compound, space group, system, functional, remark, calculated Eg [eV], experimental value
MgLaCuZn, F-43m, -, HSE06, -, 0.0, -
Au2Y(001), I4/mmm, 13.4 Å film, r²SCAN+SOC, -, 0.0, -
Ni4Au2Sn7, C2/m, "(100) surface, 19.7 Å film", HSE06, -, 0.0, -
Co2Sc7Se2, Imm2, -, HSE06, -, 0.0, -
NiHf3Ge2, Pnma, -, r2SCAN, -, 0.0, -
ordered LaSi0.5Ge0.5, P21/m, -, PBEsol, -, 0.0, -
Ca5Se4Te, I4/m, "(001) surface, 6.0 Å film", PBEsol+D3, -, 2.5, -
AlIn2GaAs4, P-42m, -, GW (G0W0 from PBE), -, 0.9, -
BeCN2, I-4m2, -, PBEsol, -, 3.5, -
NbS2, P-6m2, "isolated sheet, 4 layers", HSE06+D3(BJ), -, 0.0, "bulk NbS2 (phase not stated): band gap = 0 eV (a metal, no gap)"
KCN6O2(010), P-1, 12.1 Å film, HSE06, -, 4.6, -
ordered Ga0.2Al0.8P0.2As0.8, Cm, -, HISS, -, 2.4, -
Ga4Rh5Ti(110), P4/mmm, 4.2 Å film, HSE06, -, 0.0, -
Ga2Zn4La, P2/m, -, r²SCAN+D3(BJ)-ATM, -, 0.0, -
TlO3Cl, R3m, -, r2SCAN, -, 4.9, -
Ni6CoPt, Pmm2, -, revTPSS, -, 0.0, -
Al5Ni3PtRu(110), P4mm, 4.2 Å film, PBEsol, -, 0.0, -
InSbS2, Cm, -, GW (G0W0 from HSE06), -, 0.7, -
CuRh3Mg4, I4/mmm, -, HISS, -, 0.0, -
Sn2BeMgP4, I-4, -, r2SCAN, -, 1.5, -
Fe2Ge(100), I4/mmm, 7.6 Å film, HISS, -, 0.0, -
GaBa4, I4/m, -, r²SCAN+rVV10, -, 0.0, -
NbCs2SeCl5(100), I4mm, 7.3 Å film, HSE12, -, 3.3, -
In2CuLa, -, "(001) surface slab, about 11 Å thick (on the ordered crystal's own axes), with Al for the outermost In", HSE06, -, 0.0, -
Zr2ScMg(110), P4mm, 8.9 Å film, HSE06, -, 0.0, -
Cr4Mo3, I4/mmm, -, v2-sregTM, -, 0.0, -
Cu5CsSe3(100), Pmma, 14.9 Å film, HSE06, -, 0.8, bulk Cu5CsSe3 (Pmma): band gap = 1.4 eV (optical absorption)
TiLi2TeO6, R3, -, HSE06, -, 4.6, TiLi2TeO6 (Pnn2): band gap = 3.67 eV
Mn3Ge(0001), P63/mmc, 6.2 Å film, PBEsol, doubtful, 0.0, "bulk Mn3Ge (phase not stated): band gap = 0 eV (a metal, no gap)"
BiLaK2Se4, P2/m, -, PBEsol, -, 1.8, -
Al3Ga2InSb2P4, P1, -, PBEsol, -, 1.0, -
Ru3Cr(100), Imm2, 5.3 Å film, HSE06, -, 0.0, -